Calculated properties

Measurements on BP (F-43m) find a volume of 11.77 Å³/atom (diffraction). Calculations on boron monophosphide (Fm-3m) with PBE yield a volume per atom of 10.1 A^3/atom.

With HSEsol, we obtain for ScAuSeTe (P3m1) (at 2 GPa) a computed E_g of 0.63 eV.

Calculations on brookite titanium(IV) oxide (ε_[001] = -3%, uniaxial) with PET-OMAD-S (machine-learned potential) yield a ΔE vs. the undeformed cell of 5.938 meV per atom and a uniaxial normal stress (compression negative) of -5.940 GPa.

Calculations on Sc3TaO7 (C2221) (-0.8% biaxial strain in the (010) plane) with PBEsol yield an orientationally averaged effective hole mass (harmonic average) of 1.814 m_0, a ΔE vs. the undeformed cell of 1.786 meV per atom and a mean biaxial stress (tension positive) of -2.746 GPa.

With SCAN, we obtain for SrGeCO (P3m1) an orientationally averaged effective hole mass (harmonic average) of 1.849 m_0.

With MACE-MPA-0 (machine-learned potential), we obtain for CdHgSSe (R3m) (-1% uniaxial strain along [0001]) a ΔE vs. the undeformed cell of 0.541 meV per atom and a uniaxial normal stress (compression negative) of -0.602 GPa.

Calculations on In2B3N3As2 (R3m) (at 6 GPa) with r2SCAN+rVV10 yield a volume per atom of 12.1 A^3/atom.

Calculations on MoNbSe3Te (P3m1) (ε_biax = +1.6% in the (0001) plane, all other strains zero) with r2SCAN yield a density of states within about 0.2 eV of the Fermi energy of 0.534 states/eV per atom.

With LDA, we obtain for TeMoSe6 (Pmm2) a density of states within about 0.2 eV of the Fermi energy of 0.649 states/eV per atom.

Calculations on Pb2ScSbO6 (P4/mmm) (at 4 GPa) with PBE yield a computed direct gap E_g,dir of 2.247 eV.

With vdW-DF, we obtain for AuNaTe (P63/mmc) (+1% [0001] uniaxial strain, lateral dimensions fixed) a ΔE vs. the undeformed cell of 0.329 meV per atom and a uniaxial normal stress (compression negative) of 0.334 GPa.

Calculations on AlZnC (F-43m) with r2SCAN+SOC (remark: without LO-TO splitting) yield an ω_max(Γ) of 260 cm⁻¹.

With PBE, we obtain for TaNbN2 (C2/m) (-1.5% biaxial strain in the (001) plane) a volume per atom of 10.5 A^3/atom.

Calculations on Ga5AlP6 (C222) (-2.4% biaxial strain in the (001) plane) with GFN1-xTB (tight binding) yield a ΔE vs. the undeformed cell of 9.018 meV per atom and a mean biaxial stress (tension positive) of -2.790 GPa.

With PBEsol, we obtain for Nb3TaSn2Ge4Sb2 (I4mm) (at the lattice parameters of Bi2TaNb3Ge4Sb2) a density of states within about 0.4 eV of the Fermi energy of 0.350 states/eV per atom.

Calculations on a 2D sheet of ZnSn3O4 with PBEsol (remark: doubtful) yield an EA of 2.81 eV.